First-principles data

PBEsol gives AlScInAs3 (#44) a heat of formation of -0.44 eV atom⁻¹. r2SCAN gives Au7Ag (Pmmm) an average volume per atom of 17.5 Å³/atom. AM05 gives YSb2BN4 (#8) (P = 6 GPa) a calculated energy gap of 0.31 eV. PET-OMat-S (machine-learned potential) gives ordered Ge0.25Si0.75 (#115) ((001) in-plane biaxial strain of -1.5%) (remark: without LO-TO splitting) a highest phonon wavenumber at q = 0 (without LO–TO splitting) of 489 cm^-1. Measurements on Ge0.25Si0.75 (diamond-type random alloy, Fd-3m) find a highest zone-centre phonon of 502 cm⁻¹ (film, 300 K, Raman scattering). r2SCAN predicts that ScYSi2O7 (#5) (uniaxial strain ε = +2% along [100]) has a direction-averaged optical dielectric constant of 3.233 and a directionally averaged long-wavelength refractive index of 1.798. LDA predicts that Al2NiCo (#123) has a N(E) within ~0.2 eV of EF of 0.567 states/eV per atom and an average vF of 3.891 10⁵ m/s. PBE gives FeAgC2O6 (#148) (remark: not the ground state; without LO-TO splitting) a highest phonon wavenumber at q = 0 (without LO–TO splitting) of 1324 cm^-1. PBEsol predicts that ZrHfCo4Si4 (#12) ((001) in-plane biaxial strain of -2.4%) has a N(E) within ~0.2 eV of EF of 0.528 states/eV per atom, an E(ε) − E(0) of 19.18 meV per atom and an average of the two in-plane principal stresses (tension taken as positive) of -9.799 GPa. r2SCAN predicts that Nb2TaAsO10 (#38) has a minimum optical phonon frequency ω_min at the Γ point (imaginary modes negative) of 60.46 cm^-1. r2SCAN predicts that AlGaAu3La (#10) (remark: doubtful: it includes the strain energy of another functional's geometry) has a heat of formation of -0.67 eV atom⁻¹. PBEsol predicts that TiSc3N4 (#221) has a minimum optical phonon frequency ω_min at the Γ point (imaginary modes negative) of 235.8 cm^-1. MS2 predicts that H12CuSnN2O6 (P-1) (+3% biaxial strain in the (100) plane) (remark: doubtful) has a directionally averaged hole effective mass (harmonic mean) of 3.370 m₀. PBE gives SnGeSi (#44) (under uniaxial strain of +3% in the [100] direction, other dimensions fixed) (remark: doubtful) a N(E) within ~0.2 eV of EF of 0.076 states/eV per atom. WC predicts that niobium pentoxide (#55) (remark: doubtful: it includes the strain energy of another functional's geometry) has an energy per atom referenced to the I4/mmm structure of -70.51 meV per atom. LDA predicts that CaF2-type nickel disilicide (under biaxial strain of +2.4% in the (001) plane, other dimensions fixed) has a N(E) within ~0.2 eV of EF of 0.305 states/eV per atom, an average vF of 6.959 10⁵ m/s, an E(ε) − E(0) of 15.64 meV per atom and an average of the two in-plane principal stresses (tension taken as positive) of 7.704 GPa. rev-vdW-DF2 gives Ga2SbCl (#187) an average volume per atom of 28.4 Å³/atom. HSE06 predicts that titanium dioxide (#137) (using the HfO2 cell parameters) has a calculated energy gap of 3.12 eV. In experiments on unstrained TiO2 (anatase, I41/amd), the band gap is 3.2 eV (bulk). PBEsol predicts that InBNAs (#25) has an average volume per atom of 15.7 Å³/atom. PBEsol predicts that AlSrGe (#187) has a mass density of 4.196 g/cm3, a nearest-neighbor distance averaged over all atoms of 2.783 Å, an a of 4.287 Å, a c of 4.656 Å and a mean Sr-site bond distance (CN = 12) of 3.398 Å. In experiments on it, a = 4.304, c = 4.741 Å (experimental lattice constant quoted from Evans et al.). PBE gives NiAl (R-3m) an a of 2.731 Å, a c of 11.71 Å, a mass density of 5.643 g/cm3, a nearest-neighbor distance averaged over all atoms of 2.509 Å, a minimum first-shell distance around Al of 2.509 Å and a d_max from Al to its first coordination shell of 2.731 Å. Experimentally, NiAl (Pm-3m) has a density of 5.9 g/cm³ (298 K). r²SCAN+rVV10 predicts that ordered Sn0.125Ge0.875Se (#8) has an average volume per atom of 24.2 Å³/atom. r²SCAN+rVV10 gives GeBi3SbSe7 (P3m1) an average volume per atom of 27.5 Å³/atom. PBEsol predicts that VAgK2Se4 (#70) has an average volume per atom of 27.7 Å³/atom. Experimentally, it has a volume of 28.67 Å³/atom (diffraction). PBEsol gives a nanosheet of BiSb3Se2Te4 (-0.5% uniaxial strain along the shortest lattice vector) an E(ε) − E(0) of 0.157 meV per atom and a σ2D (uniaxial, tensile positive) of -0.322 N/m. PBE predicts that HfZr3S8 (I-42m) has an a of 6.243 Å, a c of 12.88 Å, a mass density of 4.690 g/cm3, a nearest-neighbor distance averaged over all atoms of 2.517 Å, a minimum first-shell distance around S of 2.450 Å and a d_max from S to its first coordination shell of 2.741 Å. r2SCAN gives Mg4Sb2Se (#123) (using the Mg4As2Se cell parameters) a calculated energy gap of 0.00 eV. PBEsol gives ordered Sr0.5Ca0.5O (#187) (uniaxial strain ε = +2% along [1-100]) an average volume per atom of 15.2 Å³/atom. PBEsol predicts that ordered Si2.5Ge0.5P4 (#9) has a heat of formation of 0.01 eV atom⁻¹. GFN1-xTB (tight binding) predicts that Mo6SbS8 (#148) ((0001) in-plane biaxial strain of +1.5%) has an average volume per atom of 18.9 Å³/atom. PBE predicts that PbGe7 (#25) has an average volume per atom of 26.1 Å³/atom. PBE gives AuYTl2Cl6 (#225) an average volume per atom of 30.6 Å³/atom. PBEsol predicts that ZrHfMgSrO6 (#25) (P = 4 GPa) has an a of 5.726 Å, a unit-cell edge length b of 5.729 Å, a c of 4.151 Å, a mass density of 5.825 g/cm3, a nearest-neighbor distance averaged over all atoms of 2.070 Å and a minimum first-shell distance around Mg of 2.076 Å.